According to DFT-LDA, MgCl2 (space group Pnnm) has an elastic Debye temperature of 366.7 K.
According to GGA-PBEsol, Mg2ScTa (space group Pmm2) ((001) in-plane biaxial strain of -1%) has a lattice constant a of 2.872 Å, a lattice constant b of 5.222 Å, a lattice constant c of 5.328 Å, a density of 5.704 g/cm³, a mean distance to the nearest neighbour of 2.872 Å and a shortest distance from Ta to its first shell of neighbours of 2.872 Å.
According to PET-OMAD-S (machine-learned potential), CsKAgScCl6 (space group F-43m) has an energy of formation of -1.8 eV per atom.
According to MS2, ilmenite-type MnGeO3 has a largest spin moment on one atom of 4.498 μB. As measured, MnGeO3 (R-3) has an ordered moment of 4.6 μB (for Mn, 4.2 K, time-of-flight neutron powder diffraction).
At the GGA-PBE level, MnZn (space group Pm-3m) (remark: not the ground state) shows a volume of 13 Å³ per atom. Measurements on it find a volume of 14.47 Å³/atom (diffraction).
According to PET-OMat-S (machine-learned potential), CuAgBr2 (space group R3m) (-1% [0001] uniaxial strain) has a volume of 27 Å³ per atom.
According to HSE06 hybrid DFT, CuPS2 (space group Pnma) (remark: doubtful: the step to a band edge, which was taken from another method's bands, may not hold here) has a computed band gap of 1.0 eV.
According to PET-OMAD-S (machine-learned potential), V2O5 (space group Pmmn) (+1% [100] uniaxial strain) (remark: doubtful: it relaxed to a cell whose proportions differ from the given one's by over 8%) has a volume of 13 Å³ per atom. When unstrained V2O5 (Pmmn) is measured, the volume is 12.91 Å³/atom (diffraction).
According to TPSS, a free-standing 2D crystal of As2S3 (with the lattice vectors of As2Se3) has an ionization potential of 5.7 eV.
According to GGA-PBEsol, CdZnSe2 (space group P-4m2) has an elastic constant C33 of 77.98 GPa, an elastic constant C44 of 29.09 GPa, a Poisson's ratio (Hill average) of 0.341, a longitudinal speed of sound in a polycrystal of 3.946 km/s, a transverse speed of sound in a polycrystal of 1.939 km/s and an elastic Debye temperature of 221.6 K.
According to SevenNet-l3i5 (machine-learned potential), Sn2BiTaO6 (space group Fm-3m) has a volume of 16 Å³ per atom.
At the rev-vdW-DF2 level, SnGeSSe (space group Pmc2_1) ((001) in-plane biaxial strain of -1%) shows a mean electron mass of 0.30 electron masses.
At the r2SCAN meta-GGA level, rock-salt InAs shows a bulk modulus of 72 GPa. As measured, it has a bulk modulus of 40.6 GPa (6-coordinate, high-pressure phase).
At the GGA-PBE level, L10 NiFe (space group P4/mmm) ((001) plane strained biaxially by -4.5%, remaining dimensions unchanged) shows a net moment of 1.4 μB per atom. Experiment gives unstrained NiFe (alloy, Fm-3m) a saturation moment per atom of 1.64 μB (magnetic induction).
At the AM05 level, CuPt-ordered In2PAs (-1% [0001] uniaxial strain) (remark: doubtful: the gap is so narrow that the bands may be crossed or inverted) shows a computed band gap of 0.1 eV.
According to r2SCAN+D4, Al4Te2SeS (space group P3m1) (external pressure of 2 GPa) has a computed smallest direct gap of 1.712 eV.
At the rigid-ion Morse (force field) level, MgZn2O3 (space group Cm) ((100) in-plane biaxial strain of +1.2%) shows an energy relative to the unstrained cell of 1.879 meV/atom and a mean in-plane stress, positive in tension of 2.135 GPa.
According to GGA-PBEsol, CoNi3 (space group R-3m) (+3% biaxial strain in the (0001) plane) has a strain normal to the (0001) plane of -1.638 %.
At the GGA-PBE level, TcN (space group Pm-3m) shows a volume of 11 Å³ per atom.
At the HSE06@PBE level, Zn2SSe (space group R3m) (+1.5% [1-100] uniaxial strain) shows a computed band gap of 2.3 eV.
At the GGA-PBE level, ScGa2AlO6 (space group Cm) ((100) in-plane biaxial strain of +0.75%) (remark: doubtful) shows a hole mass (harmonic mean over directions) of 2.480 m_e.
According to LDA (VWN), a free-standing 2D crystal of Bi2SeTe2 has a mean electron mass of 0.09 electron masses.
According to GGA-PBE, TiVO4 (space group I-4m2) (external pressure of 4 GPa) has a net moment of 0.2 μB per atom.
According to GGA-PBEsol, LaMn2Li3 (space group P6/mmm) has a volume of 19 Å³ per atom.
At the r2SCAN meta-GGA level, Ca2TiRuO6 (space group I4/m) (with the lattice vectors of Sr2TiRuO6) shows a density of states at the Fermi level of 0.253 states/eV per atom, a spin polarisation near the Fermi level of -100 % and a largest spin moment on one atom of 1.138 μB.
According to DFT-LDA, Sr3ZrSn2O9 (space group P-3m1) has a computed smallest direct gap of 2.753 eV.
According to PBE+D3(BJ), CaMgCl4 (space group C2/m) (+2% [010] uniaxial strain, lateral dimensions fixed) has a mean distance to the nearest neighbour of 2.559 Å, a shortest distance from Cl to its first shell of neighbours of 2.490 Å and a longest distance from Cl to its first shell of neighbours of 2.737 Å.
According to PET-MAD-S 1.6 (machine-learned potential), InGaN2 (space group P3m1) ((10-10) plane strained biaxially by +1.5%, remaining dimensions unchanged) has an energy relative to the unstrained cell of 7.055 meV/atom and a mean in-plane stress, positive in tension of 5.369 GPa.
According to GGA-PBEsol, Os4AlGaO8 (space group F-43m) (remark: doubtful) has a density of states within about 0.4 eV of the Fermi level of 0.626 states/eV per atom and a spin polarisation near the Fermi level of -18.34 %.
At the GGA-PBE level, NbCoAl2 (space group P4/mmm) (remark: doubtful) shows a spin polarisation near the Fermi level of -20.91 % and a largest spin moment on one atom of 0.584 μB.
According to r2SCAN meta-GGA, CdSeO4 (space group Cmcm) (+1.5% [100] uniaxial strain) has a computed smallest direct gap of 2.977 eV.
According to GGA-PBEsol, TaTiRu2Rh2Co2 (space group Pmmm) ((001) in-plane biaxial strain of +2.4%) has a density of states within about 0.2 eV of the Fermi level of 1.042 states/eV per atom, an energy relative to the unstrained cell of 17.27 meV/atom and a mean in-plane stress, positive in tension of 8.925 GPa.